Simulation summary

We ran PBEsol, on the structure from r2SCAN+rVV10, of the electrons alone on orthorhombic CsHgScSe₃ (Cmcm, orthorhombic) and found that its PBEsol refractive index is 2.706 and its PBEsol birefringence is 0.748. We ran vdW-DF-cx on rhombohedral PtTe (R3̄m, rhombohedral) and found that its V/N is 24 Å^3/atom. As measured, it has a volume of 22.65 Å³/atom (diffraction). When orthorhombic Ba₂PbI₆ (Immm, orthorhombic) is calculated with DFT-r2SCAN, the high-frequency dielectric constant is 4.46. We ran DFT-HSE06 on Rb2TeSe4 (C2/m) and found that its calculated smallest direct band-gap energy Eg,dir is 1.79 eV. We ran r2SCAN+rVV10 on Heusler Cu₂TiIn (Fm3̄m, cubic) and found that its formation energy per atom is -0.2 eV atom⁻¹. We ran PBE, from the optical spectrum on orthorhombic MgPdAl (Pnma, orthorhombic) (wavelength: 633, thickness: 10) and found that its free-carrier plasma energy is 5.78 eV. When Hg3O2(NO3)2 (R-3m) is calculated with DFT-HSE06, the calculated E_gap is 2.6 eV. When tetragonal LiPdH₂ (P4/mmm, tetragonal) is calculated with phonons alone in r2SCAN, at 300 K, the mean free path of conduction electrons at 300 K with the r2SCAN meta-GGA is 24.4 nm. When cubic KTa₄O₉F₃ (P2₁3, cubic) is calculated with DFT-PBEsol, the calculated E_gap is 4.2 eV. When Na5Li2Hg (Pmma) is calculated with r2SCAN, from the optical spectrum, the free-carrier plasma energy is 4.33 eV. We ran r2SCAN+rVV10, from the Fermi surface on KBa2Pt3Sb3 (P63/mcm) and found that its average Drude plasma frequency is 3.39 eV. We ran DFT-r2SCAN on orthorhombic NaIO₂F₂ (Cmcm, orthorhombic) and found that its high-frequency dielectric constant is 2.60, its lowest zone-center optical phonon frequency is 43 cm-1, its highest optical phonon frequency for q → 0 including the nonanalytic term is 884 cm-1, its lowest polar phonon frequency is 66 cm-1 and its zero-frequency birefringence is 1.18.